Simulation summary

With r2SCAN, we obtain for GeO4Ti in I-4m2 a density of 4.65 g/cm³, an energy above competing phases of 57 meV/atom and a cohesive energy of 5.84 eV/atom.
With r2SCAN, we obtain for N32Sr15Ti16 in P4mm an energy of formation of -1.54 eV/atom.
With r²SCAN+rVV10, we obtain for B2Ir3La in P6/mmm an energy of formation of -0.70 eV/atom.
Calculations on O24Sc7V9 in P1 with r²SCAN+U (remark: the magnetic order is undecided) yield a net moment of 0.45 μB/atom.
With r2SCAN, we obtain for the (010) ordered BaSrTa1.5Nb0.5O7 surface in Cm a surface energy of 0.97 J/m2.
With r2SCAN, we obtain for Sc4Zr5C8 in P-3m1 a density of 5.07 g/cm³, an energy above competing phases of 47 meV/atom, a cohesive energy of 7.01 eV/atom and a states at Fermi level of 0.27 per eV per atom.
Calculations on Hg3Cd8MoAsTe8Se3 in P1 with HSE06 yield a calculated band gap of 0.73 eV.
With r2SCAN, we obtain for the (100) alpha-dinickel orthosilicate surface a surface energy of 1.08 J/m2.
Calculations on PdSSe in P21 with r²SCAN+rVV10 yield an energy of formation of -0.32 eV/atom.
Calculations on BaO5SiSr2 in I4/mcm with r2SCAN yield a volume of 14.9 Å³/atom.
With the study of a defect (r²SCAN+rVV10, against HSE06's band edges), we obtain for interstitial H (H(i)) in AlBe4C2N in P3m1 a defect's formation energy in mid-gap, under the growth that favours it of 2.02 eV.
Calculations on OsPdRe3Ti5 in P4mm with r2SCAN yield a bulk modulus of 225 GPa.
Calculations on the (101) Cu8HfSc3 surface in P4/mmm with r2SCAN yield a surface energy of 1.73 J/m2.
With r2SCAN, we obtain for C3K2O6Zr6 in P-31m a density of 5.02 g/cm³, an energy above competing phases of 41 meV/atom, a cohesive energy of 6.77 eV/atom and a states at Fermi level of 0.16 per eV per atom.
Calculations on NiPd3 in P4/nmm with r2SCAN yield a largest atomic moment of 0.91 μB, a magnetisation of 0.38 T, a size of the spin polarisation at Fermi level of 65 % and a lead of parallel spins over the best other order of 23.9 meV per magnetic atom.
Experiment gives Cu3PS4 (Pmn21) a volume of 17.52 Å³/atom (diffraction). With r2SCAN, we obtain for copper(I) tetrathiophosphate (Cu3PS4) in I-42m a volume of 17.2 Å³/atom.
Experimentally, YZn3 (Pnma) has a formation enthalpy of -158.2 kJ/mol, or -0.4099 eV/atom (powder, 298 K, zinc vapour pressure by dew point). With r2SCAN, we obtain for YZn3 in Pnma an energy of formation of -0.41 eV/atom.
Calculations on Co4CsGe2P2Th in P4/mmm with r2SCAN yield a surface energy of the lowest termination of the easiest face of 0.18 J/m² and a work function of the lowest termination of the easiest face of 2.11 eV.
Calculations on the (151) surface of MgPd4 in Cmmm with r2SCAN yield a surface energy of 1.41 J/m2.
With r2SCAN, we obtain for AlN3Sc4 in P63/mmc a calculated band gap of 0.00 eV.
With r2SCAN, we obtain for MgAl4As4Te in P21 an energy above competing phases of 60 meV/atom.
Calculations on Sr3(BO3)2 in R-3c with r2SCAN yield a mean surface energy of the equilibrium shape of 0.84 J/m², a share of the equilibrium shape on its main form of face of 31 %, a flatness of the equilibrium shape of 1.67, an elongation of the equilibrium shape of 1, a sphericity of the equilibrium shape of 0.90 and a formation energy of a 5 nm particle of -3.003 eV per atom.
With r²SCAN+rVV10, we obtain for Be3Se4Zn in Amm2 a volume of 18.4 Å³/atom.
Calculations on FeGa3Mn4 in P4/mmm with r2SCAN yield a net moment of 1.90 μB/atom.